First-principles data

| Compound | Space group | Method | Bulk modulus [GPa] | experiment |
|---|---|---|---|---|
| α-Ti | P63/mmc | B3LYP | 121 | bulk modulus 110 GPa (polycrystal, 99.0% Ti, annealed bar) |
| B2 YMg | Pm-3m | rev-vdW-DF2 | 41 | bulk modulus 42 GPa (Voigt average from measured stiffnesses) |
| InSb-I | - | revPBE | 34 | bulk modulus 47.4 GPa (zincblende) |
| α-MoSi2 | I4/mmm | revTPSS | 225 | bulk modulus 210 GPa |
| hexagonal ReB₄ | P6₃/mmc | PBE0 | 337 | - |
| hexagonal Cr₂GaC | P6₃/mmc | vdW-DF-cx | 186 | bulk modulus 188 GPa (MAX phase) |
| L12 ZrRh3 | Pm-3m | BLYP | 186 | - |
| tetragonal TbPO₄ | I4₁/amd | optB86b-vdW | 149 | - |
| blue gold (AuIn₂) | - | r²SCAN+D4 | 72 | - |
| cubic BaB₆ | Pm-3m | revPBE+D3 | 151 | - |
| Cr2GeC MAX phase | P63/mmc | r²SCANh | 156 | bulk modulus 169 GPa (powder, synchrotron XRD in a diamond anvil cell to 48 GPa) |
| diopside (CaMgSi₂O₆) | C2/c | PBE, Reuss's bound, as under hydrostatic pressure | 93 | bulk modulus 114 GPa (298 K, adiabatic) |
| chalcopyrite ZnSnP₂ | I-42d | r²SCAN+D4 | 76 | bulk modulus 69.4 GPa (chalcopyrite, 298 K) |
| LiH | Fm-3m | PET-MAD, Reuss's bound at 300 K, on a structure that the potential relaxed and DFT didn't | 36 | bulk modulus 31.67 GPa (single crystal, 298 K, natural Li isotopes, adiabatic) |
| layered LiCoO2 | R-3m | BLYP, Reuss's bound, as under hydrostatic pressure | 133 | bulk modulus 149.2 GPa |
| hcp Tl | - | GGA-PBEsol | 37 | bulk modulus 35.9 GPa (hcp) |